Computed values

In2ScSbSe2Te4, sheet by PBE (remark: doubtful) -> electron affinity 5.24 eV
WMo2SnTe8, sheet, +1.5% uniaxial strain in its plane, at right angles to a shortest lattice vector by PBE+D3(BJ) (remark: doubtful) -> work function 4.55 eV
SiGeO4 (Cmmm, #65), uniaxial strain ∥ [001]: -1.5% by MS2 -> calculated band gap 3.27 eV
Sn3WS4Se4, sheet by LDA -> formation energy -0.18 eV per atom
Sc3In3AlN7 (Cm, #8), (001)-plane biaxial strain: +1% by r2SCAN -> lattice constant a 14.08 Å, lattice constant b 3.229 Å, lattice constant c 7.796 Å, density 6.108 g/cm³, mean distance to the nearest neighbour 2.214 Å, shortest distance from Al to its first shell of neighbours 2.126 Å
HfVO4 (I-4m2, #119), relaxed from I-4m2 by PBE -> density of states within about 0.2 eV of the Fermi level 0.551 states/eV per atom, spin polarisation near the Fermi level 99.29 %, largest spin moment on one atom 0.838 μB
ZrTi3Si4 (Pm, #6), (100)-plane biaxial strain: +2.4% by PBE -> longest distance from Si to its first shell of neighbours 2.891 Å, strain normal to the (100) plane -1.228 %
WSSe, sheet, isotropic in-plane strain of +1.6% by r2SCAN -> mean distance to the nearest neighbour 2.467 Å, height between the outermost atoms 3.187 Å, shortest distance from W to its first shell of neighbours 2.430 Å, longest distance from W to its first shell of neighbours 2.539 Å
TiW (Cmmm, #65), (010)-plane biaxial strain: +1.6% by TPSS -> density of states within about 0.2 eV of the Fermi level 1.427 states/eV per atom, mean Fermi velocity 3.873 10⁵ m/s
Th3Tl5 (Cmcm, #63), (001)-plane biaxial strain: +0.5% by r2SCAN -> lattice constant a 10.41 Å, lattice constant b 8.445 Å, lattice constant c 10.43 Å, density 12.45 g/cm³, mean distance to the nearest neighbour 3.169 Å, shortest distance from Th to its first shell of neighbours 3.147 Å
WC-type NbN by PET-OMAD-S (machine-learned potential) -> shear modulus (Hill average) 186.9 GPa, Young's modulus (Hill average) 463.3 GPa, elastic constant C11 514.5 GPa, elastic constant C12 173.2 GPa, elastic constant C13 156.4 GPa, elastic constant C33 679.1 GPa [experiment: NbN (phase not stated): shear modulus 156 GPa (isotropic average); NbN (ε, hexagonal, P63/mmc): Young's modulus 480 GPa]
Al2O3 (R3m), at 7.5 GPa by HSE06@PBE -> calculated smallest direct gap 6.254 eV [experiment: Al2O3 (α (corundum), R-3c) at ambient pressure: band gap 9.0 eV (approximate value)]
CdCl2 (P-4m2, #115) by MACE-MPA-0+D3(BJ) (machine-learned potential) -> formation energy -1.20 eV per atom [experiment: CdCl2 (C19, R-3m): formation enthalpy -391.5 kJ/mol (298.15 K)]
V6PtSi (Pm-3, #200) by PET-OMat-S (machine-learned potential) -> bulk modulus 194 GPa
ScAlAs2 (R3m, #160) by PBEsol -> mean electron effective mass 0.91 electron masses
HfTi2Mo3N6 (P3m1, #156), (0001)-plane biaxial strain: +1.6% by MS2 -> density of states within about 0.4 eV of the Fermi level 0.401 states/eV per atom
BaCaMn2O6 (P4/mmm, #123) by LDA (remark: not the ground state) -> largest spin moment on one atom 2.433 μB
Mg2ZrGeO6 (Pmm2, #25) by LDA (remark: doubtful) -> hole mass (harmonic mean over directions) 1.436 m_e
O3-KCrS2 by HSE06 -> calculated band gap 2.61 eV
rhombohedral LaFeO3, ferromagnetically ordered by PBE -> volume 11.9 Å³ per atom [experiment: LaFeO3 (Pnma): volume 12.11 Å³/atom (diffraction)]
TiSiC2 (P6_3mc, #186), applied [1-100]–[0001] shear of +3.38% by PET-OMat-S (machine-learned potential) -> energy relative to the unstrained cell 2.354 meV/atom, shear stress 1.853 GPa
Ta2Ru2PtCo3 (C2/m, #12) by WC (remark: doubtful: it includes the strain energy of another functional's geometry) -> formation energy -0.29 eV per atom
MgSbF5 (P21/c), +0.8% biaxial strain in the (010) plane by PBE -> energy relative to the unstrained cell 0.081 meV/atom, mean in-plane stress, positive in tension 0.534 GPa
TiTaNbCo9 (P4mm, #99), (100)-plane biaxial strain: -0.8% by PBE -> density of states within about 0.4 eV of the Fermi level 1.179 states/eV per atom, energy relative to the unstrained cell 1.903 meV/atom, mean in-plane stress, positive in tension -2.970 GPa
CuSb4AlTe8 (C2/m, #12) by PBE0 -> calculated smallest direct gap 0.164 eV
SnSiO4 (I-4, #82) by PW91 -> mean electron effective mass 0.62 electron masses
Ba3Sc2O6 (I4/mmm, #139) by optB86b-vdW -> calculated smallest direct gap 2.005 eV
ScGa2AlO6 (Cm, #8) by PBEsol -> density 4.735 g/cm³, mean distance to the nearest neighbour 1.871 Å, lattice constant a 12.35 Å, lattice constant b 3.065 Å, lattice constant c 5.853 Å, β of the conventional cell 103.5 °
ZrTaCSi (R3m, #160), 16 GPa by PET-OMAD-S (machine-learned potential) -> volume 13.5 Å³ per atom
CaCd2P2 (P-3m1, #164), under uniaxial strain of +1.6% in the [11-20] direction, other dimensions fixed by HSE06@PBE -> calculated band gap 1.59 eV [experiment: unstrained CaCd2P2 (P-3m1): band gap 1.58 eV (powder, photoluminescence)]
PbFe2TiO6 (R3, #146) by CHGNet 0.3.0 (machine-learned potential) -> shear modulus (Hill average) 38.29 GPa, Young's modulus (Hill average) 104.9 GPa, elastic constant C11 219.3 GPa, elastic constant C12 130.5 GPa, elastic constant C13 90.31 GPa, elastic constant C33 173.6 GPa
BaSb2O6 (P-31m, #162) by HSE06 -> calculated band gap 4.66 eV